Simulation summary

formula & symmetry & system & method & result & measured \\
\hline
c-boron phosphide & - & - & revPBE & electron effective mass m* 0.31 mₑ & electron mass = 0.67 m_e (zincblende, 300 K) \\
cubic strontium fluoride & #225 & +0.75% biaxial strain in the (110) plane & PET-OMAD-S (machine-learned potential) & direction-averaged lattice contribution to the thermal conductivity at 300 K 6.726 W/(m K); mean phonon thermal conductivity κ$_{ph}$ at 300 K, excluding phonon-isotope scattering 6.734 W/(m K) & unstrained SrF2 (cubic, Fm-3m): thermal conductivity = 8.3 W/(m K) (single crystal, 300 K) \\
MgZnO2 & R3m & - & PBE+D3 & theoretical E$_{g}$^dir 1.659 eV & MgZnO2 (alloy, P63mc): band gap = 4.5 eV (film) \\
NiAs-type palladium monotelluride & - & - & PBEsol & E$_{form}$ -0.38 eV atom⁻¹ & formation enthalpy = -9 kcal/mol (298 K) \\